Formula  Symmetry  Case  Functional  Remark  Result  measured
FeTe2 (iron ditelluride)  -  (010)-oriented film, film thickness ~9 Å  DFT (PBEsol)  -  work function 4.76 eV  -
Ti7NbN8  C2/m  neutral N vacancy (site 4 of 4), 32-atom cell, from the pure elements  optB88-vdW  doubtful: it includes the strain energy of another functional's geometry  defect formation energy 2.63 eV  -
L10 NiCu  No. 123  neutral v_Cu defect, 32-atom simulation cell  DFT (PBEsol)  -  mean outward shift of the defect site's first shell of neighbours -0.033 Å; largest shift of a host atom 0.043 Å  -
Hg4ZnSe5  R3m  -  revTPSS  -  calculated band gap 0.00 eV  -
monoclinic Al1 Li1 O8 W2  No. 3  -  DFT (PBE)  -  volume 10.6 Å³ per atom  -
orthorhombic barium chloride  -  (010) slab, 9.3 Å slab  PBE0@PBE  -  calculated band gap 7.06 eV  -
L12 FeNi3  No. 221  -  DFT (PBEsol)  -  volume 10.6 Å³ per atom  volume 11.14 Å³/atom (diffraction)
TiMoC  P3m1  (11-20) surface, 6.0 Å film  DFT (PBE)  -  work function 3.52 eV  -
trigonal ordered Ga0.5Al0.5P0.25As0.75  No. 156  neutral P_i defect, 32-atom simulation cell  DFT (PBE)  -  calculated widest gap near the Fermi level 0.260 eV; calculated gap between filled and empty levels 0.000 eV  -
luzonite Al0.25Ga0.75As  -  B_Ga defect, substituted fraction x = 1/12  DFT (PBEsol)  -  lattice constant a 5.630 Å; mean distance from the doped site to its 4 nearest neighbours 2.144 Å; change in volume per atom -3.043 %  -
cubic Cu2O (cuprous oxide)  No. 224  (111) slab, 4.9 Å slab  PBE+U+D3(BJ)  -  ionization potential 5.00 eV  ionisation energy 5.78 eV ((111) face, 90 K, 6 eV laser photoemission)
rhombohedral C1 Hf1 N1 Ta1  No. 160  (11-20) slab, 4.7 Å slab  DFT (PBEsol)  -  mean distance to the nearest neighbour 2.150 Å; distance between the film's outermost nuclei 3.244 Å; shortest distance between two atoms 2.101 Å  -